Simulation summary

Within PBE, a 2D sheet of ReSSe is found to have a spin polarization near the Fermi level of 21.54 %.

Pb6S5Se (P-3m1) was studied in PBEsol, where its formation energy equals -0.5 eV atom⁻¹.

TaNbO2S2 (Cm) was studied in rev-vdW-DF2, where its DOS near EF (about ±0.2 eV) equals 0.434 states/eV per atom.

Within PBE, Li2TaNbO6 (R3) (+1.2% biaxial strain in the (0001) plane) is found to have a strain energy Es of 1.759 meV/atom and a mean in-plane stress (negative in compression) of 2.483 GPa.

In2SeS (P-3m1) was studied in PBE+D3(BJ) (remark: without LO-TO splitting), where its ω_max(Γ) equals 274 cm⁻¹.

Within revPBE, Au is found to have a bulk modulus B of 127 GPa. In experiments on Au (Fm-3m), the bulk modulus is 167 GPa (fcc, ultrasonic).

Within PBEsol+D3, Sb2Se3 (Pnma) (biaxially strained by -0.75% in the (100) plane) (remark: doubtful) is found to have a calculated energy band gap of 0.7 eV. In experiments on unstrained Sb2Se3 (orthorhombic, Pnma), the band gap is 1.2 eV (0 K, approximate).

Cu15Al4 (P4/mmm) (biaxially strained by -2% in the (001) plane) was studied in PBE, where its cell volume per atom equals 13 Å³/atom.

Fe2Ni3 (R-3m) was studied in PBEsol, where its largest atomic spin magnetic moment equals 2.413 μB.

ZnTe (P63mc) (-0.75% axial strain in the [11-20] direction) was studied in PBEsol, where its cell volume per atom equals 28 Å³/atom. In experiments on unstrained ZnTe (F-43m), the volume is 28.08 Å³/atom (diffraction).

Within PBE+D3(BJ), In3GaTe4 (Pm) is found to have a bulk modulus B of 25 GPa.

Hf4CN (I-4m2) (-2.25% biaxial strain in the (001) plane) was studied in PBE, where its DOS near EF (about ±0.2 eV) equals 0.352 states/eV per atom.

HgInGaSe4 (Aem2) (1 GPa) was studied in PBEsol, where its longest Se bond length in the first coordination shell equals 2.670 angstrom and its relative volume change equals -2.676 %.

Within rev-vdW-DF2, GeBi2Te4 (R-3m) (1.5 GPa) is found to have an orientationally averaged effective hole mass (harmonic average) of 0.059 m_0.

GdTaO4 (P2/c) (+4.5% biaxial strain in the (100) plane, other dimensions held) was studied in PBEsol, where its avg. NN distance rNN equals 2.015 angstrom, its shortest O nearest-neighbour distance equals 1.894 angstrom and its longest O bond length in the first coordination shell equals 2.036 angstrom.

GeSi15 (Amm2) was studied in LDA, where its calculated energy band gap equals 0.5 eV.

Ba4ScNbSe8 (C2/m) was studied in PET-MAD-S 1.6 (machine-learned potential), where its lowest zone-center optical phonon frequency (negative if imaginary) equals -93.80 cm⁻¹.

omega-phase Ti (3 GPa) was studied in PW91, where its DOS near EF (about ±0.2 eV) equals 0.980 states/eV per atom.

Within LDA, Sn4S5Se3 (P3m1) (biaxially strained by -1.5% in the (0001) plane) is found to have a strain energy Es of 4.926 meV/atom and a mean in-plane stress (negative in compression) of -2.329 GPa.

Within PBEsol, TbAl4 (Imma) (-3% biaxial strain in the (001) plane, other dimensions held) is found to have a magnetic moment per atom of 1.2 μ_B/atom.

Within SCAN, CdZnS2 (P3m1) is found to have a calculated minimum direct energy gap of 1.819 eV.

Hf2NbN3 (P-3m1) (+1.5% uniaxial strain along [0001]) was studied in PET-OMAD-S (machine-learned potential), where its cell volume per atom equals 11 Å³/atom.

MnFeAs (P4/nmm) was studied in r2SCAN, where its magnetic moment per atom equals 0.0 μ_B/atom.

Pb2YTaS6 (C2/m) was studied in PBE0, where its calculated minimum direct energy gap equals 2.244 eV.

Ge3Si3N8 (R-3m) (+2.4% uniaxial strain along [0001]) was studied in PBEsol, where its a-axis lattice constant equals 5.618 angstrom, its cell parameter along the c axis equals 14.21 angstrom, its ρ equals 5.311 g/cm³, its avg. NN distance rNN equals 1.894 angstrom, its shortest Ge nearest-neighbour distance equals 1.875 angstrom and its longest Ge bond length in the first coordination shell equals 1.977 angstrom.

Within PBEsol, TiMnGa2 (Cmmm) (biaxially strained by +2.25% in the (001) plane) is found to have a longest Ga bond length in the first coordination shell of 2.820 angstrom and an out-of-plane strain normal to (001) of -2.142 %.

Al2NAs (Pmn21) was studied in PET-MAD-S 1.6 (machine-learned potential), where its cell volume per atom equals 15 Å³/atom.

beta-CuCl (-2% axial strain in the [1-100] direction) was studied in PET-OMat-S+D3(BJ) (machine-learned potential), where its strain energy Es equals 0.519 meV/atom and its σ_uniaxial (tensile > 0) equals -0.419 GPa.

HfV2W3 (Cmmm) was studied in SevenNet-l3i5 (machine-learned potential) (remark: without LO-TO splitting), where its ω_max(Γ) equals 291 cm⁻¹.

Within PBEsol, LiVF4 (I41md) (biaxially strained by +1.2% in the (100) plane) (remark: doubtful) is found to have a DOS near EF (about ±0.4 eV) of 0.508 states/eV per atom and a spin polarization near the Fermi level of 100 %.

A sheet of TlGaTe2 (+1.5% uniaxial strain in its plane, at right angles to a shortest lattice vector) was studied in HSE06@PBE (remark: doubtful), where its ionization potential (IP) equals 5.1 eV.

InAlPAs (P3m1) (biaxially strained by -2.4% in the (0001) plane) was studied in PBE, where its out-of-plane strain normal to (0001) equals 1.195 %.